Calculated properties

At the HSE06 level, double perovskite NaBa2O6I shows a unit-cell parameter a of 8.336 Å, a ρ_calc of 5.968 g/cm³, an average nearest-neighbor distance ⟨d_NN⟩ of 2.127 Å and a minimum nearest-neighbour distance of 1.866 Å. Measurements on NaBa2O6I (Fm-3m) find a = 8.334 Å (time-of-flight neutron powder diffraction). At the HSE06 level, Cd at the Mg position (Cd(Mg)) (next to 12 Mg) in Mg7Au intermetallic (space group Fm-3m) (substitution level 1/56) (remark: doubtful) shows a DOS within ~0.4 eV of E_F of 0.442 states/eV per atom. According to OFR2, KO2Cl (space group Cmcm) has a computed max. energy gap near E_F of 2.567 eV and a computed energy gap between occupied and unoccupied states of 2.567 eV. According to PBEsol, Mn4Co8Sn3Pb (space group Pm-3m) has a volume of 13.0 Å^3/atom. At the PET-OMAD-S (machine-learned potential) level, the vanadium molybdenum germanide VMo3Ge8 (space group Immm) shows a shear sound speed (polycrystalline) of 3.731 km/s and a θ_D^el of 501.0 K. According to r2SCAN, Sr at the Mg position (Sr(Mg)) in anti-bixbyite trimagnesium dinitride (substitution level 1/24) has a unit-cell parameter a of 10.04 Å, a ⟨d⟩ from the doped site to its 4 NNs of 2.417 Å and a lattice volume change on a per-atom basis of 3.175 %. According to evGW0@r2SCAN, ordered In0.25Al0.75N (space group P21) has a computed max. energy gap near E_F of 4.166 eV and a computed energy gap between occupied and unoccupied states of 4.166 eV. At the PBEsol+DMFT level, Co5Rh2Ni (space group Cm) shows a largest paramagnetic-state d-shell local moment at long times of 0.890 Bohr magnetons, a largest instantaneous d-electron local moment of 1.660 Bohr magnetons and an effective mass enhancement of 2.126. At the HSE12 level, the (001) facet of vanadium tin sulfide VSnS4 (space group P21/c) (thickness t = 6.2 Å) shows a highest spin moment of any atom of 1.236 Bohr magnetons. At the PBEsol level, the (100) facet of vanadium molybdenum tantalum oxide VMoTaO6 (space group P-421m) (thickness t = 9.5 Å) shows a vacuum work function of 4.97 eV. According to r2SCAN, the (110) facet of CrPd4Au4 intermetallic (space group I4/mmm) (thickness t = 11.9 Å) (remark: not the ground state) has a DOS within ~0.2 eV of E_F of 0.570 states/eV per atom, a spin polarization ratio near the Fermi energy of 36.74 % and a highest spin moment of any atom of 3.562 Bohr magnetons. According to r2SCAN+rVV10, neutral interstitial Co (Co(i)) in cobalt monoselenide (space group P-3m1) (cobalt-rich, 36 atoms/cell) has a ΔE_f of 1.22 eV. At the PBEsol level, VWMo2Si8 (space group Cmm2) shows a DOS within ~0.4 eV of E_F of 0.266 states/eV per atom, a Voigt–Reuss–Hill shear modulus of 167.1 GPa, a Young's modulus (Voigt–Reuss–Hill average) of 397.8 GPa, a VRH Poisson's ratio of 0.190, a longitudinal wave speed c_L in a polycrystal of 7.974 km/s and a shear sound speed (polycrystalline) of 4.932 km/s. At the r2SCAN level, a neutral vacant C site (Va(C)) (site 4 of 5) in Si6C5Ge (space group Pm) (24-atom supercell) shows a DOS within ~0.4 eV of E_F of 0.108 states/eV per atom. At the LDA level, the (100) surface of PdAu2Zn6 (space group C2/m) (8.3 Å film) (remark: doubtful) shows a DOS within ~0.2 eV of E_F of 0.358 states/eV per atom. According to HSE06, a neutral Ti vacancy (12-fold site) in Ti4N (space group Pm-3m) (35-atom cell) has a DOS within ~0.4 eV of E_F of 0.650 states/eV per atom. According to PBEsol, As at the Se position (As(Se)) (8-fold site) in zirconium(IV) selenide (space group P4/nmm) (substitution level 1/16) (remark: doubtful: it relaxed to a cell whose proportions differ from the given one's by over 8%) has a DOS within ~0.4 eV of E_F of 0.537 states/eV per atom. According to r2SCAN, the hafnium zirconium manganese germanide HfZrMn3Ge4 (space group Fmm2) (remark: doubtful: it includes the strain energy of another functional's geometry) has a formation energy from the elements of -0.38 eV/atom. According to HISS, Ge14Sb2Se19 (space group P1) (intermediate defect pair) (remark: doubtful: it includes the strain energy of another functional's geometry) has an E_int of the pair (< 0 for attraction) of 0.442 eV. According to LDA, the (110) facet of ruthenium rhodium aluminum silicide RuRhAlSi (space group F-43m) (thickness t = 8.3 Å) has a DOS within ~0.2 eV of E_F of 0.423 states/eV per atom. According to PBEsol, molybdenum(IV) oxide (111) (space group Fm-3m) (thickness t = 8.5 Å) (remark: doubtful: two programs disagree under PBEsol) has a total magnetic moment per atom of 0.67 μB per atom. According to PBEsol, ordered Na0.5Li0.5NbTe2 (space group C2/m) has a volume of 23.3 Å^3/atom. At the PBEsol level, the (010) facet of cadmium mercury telluride Cd2HgTe3 (space group Pmn21) (thickness t = 13.8 Å) shows an ionization potential (IP) of 5.17 eV. At the r2SCAN level, As at the S position (As(S)) (site 6 of 7) in a sheet of ordered HfS1.4Se0.6 (substitution level 1/14) shows a computed max. energy gap near E_F of 0.980 eV and a computed energy gap between occupied and unoccupied states of 0.000 eV.